DFT results

| formula | space group | system | method | remark | top optical phonon [cm-1] | experiment |
|---|---|---|---|---|---|---|
| Cd3 I3 Sb1 | Pm | - | PET-OMat-S (machine-learned potential) | without LO-TO splitting | 184 | - |
| Co2 Lu3 Zn1 | P4/mmm | - | DFT (PBEsol) | without LO-TO splitting | 176 | - |
| Cu1 Mg1 Rb1 S2 | Cmme | - | DFT (PBEsol) | without LO-TO splitting | 409 | - |
| C2 Ca1 | I4/mmm | at a pressure of 2 GPa | DFT (PBEsol) | without LO-TO splitting | 1868 | C2 Ca1 (I4/mmm) at ambient pressure: highest zone-centre phonon = 1864 cm⁻¹ (powder, Raman at room temperature) |